Computed values

formula  symmetry  theory  result  measured
Cs1 I3 V1  P6_3/mmc  r2SCAN+U+rVV10  largest sphere-integrated spin magnetisation 2.66 Bohr magnetons; energy change from the most favourable altermagnetic order to the most favourable competing order -1.1 meV per magnetic atom  ordered moment = 1.6 μB (CsNiCl3 type, for V, extrapolated to 0 K)
NiFeNbO4F2  Pm  r2SCAN+U  largest sphere-integrated spin magnetisation 3.93 Bohr magnetons  -
Mn3(SeO3)3·H2O  P-1  r2SCAN+U  largest sphere-integrated spin magnetisation 4.27 Bohr magnetons  ordered moment = 4.2 μB (triclinic selenite hydrate, for Mn, 2 K, neutron powder diffraction)
zirconium tribromide  P6_3/mcm  r2SCAN+rVV10  largest sphere-integrated spin magnetisation 0.17 Bohr magnetons; energy change from the most favourable altermagnetic order to the most favourable competing order -0.3 meV per magnetic atom  -
B1 Mg1 O4 Ti1  P2_1/c  r2SCAN+U  largest sphere-integrated spin magnetisation 0.69 Bohr magnetons; energy change from the most favourable altermagnetic order to the most favourable competing order -5.0 meV per magnetic atom  -
Fe1 Ga1 Nb1 Ru1  F-43m  DFT (r2SCAN)  largest sphere-integrated spin magnetisation 0.79 Bohr magnetons  -
MnFe(PO4)2  Pmn21  r2SCAN+U  largest sphere-integrated spin magnetisation 3.96 Bohr magnetons; mean spin splitting ⟨ΔE_s⟩ of the filled bands (topmost 1 eV) 0.015 eV; mean spin-splitting energy over the first 1 eV of the unoccupied bands 0.010 eV; energy change from the most favourable altermagnetic order to the most favourable competing order 1.2 meV per magnetic atom  -
MgFeGe2O6  C2/c  r2SCAN+U  largest sphere-integrated spin magnetisation 3.46 Bohr magnetons  -
Cr1 In1 Te4  C2/m  r2SCAN+rVV10  largest sphere-integrated spin magnetisation 3.18 Bohr magnetons  -
Ca1 Ge4 Mn4 Y1  P4/mmm  DFT (r2SCAN)  largest sphere-integrated spin magnetisation 3.57 Bohr magnetons; energy change from the most favourable altermagnetic order to the most favourable competing order -46 meV per magnetic atom  -
Y2ScZrSb2  Immm  r2SCAN+rVV10  largest sphere-integrated spin magnetisation 0.91 Bohr magnetons  -
EuZn2Si2O7  Cmcm  DFT (r2SCAN)  largest sphere-integrated spin magnetisation 6.75 Bohr magnetons  -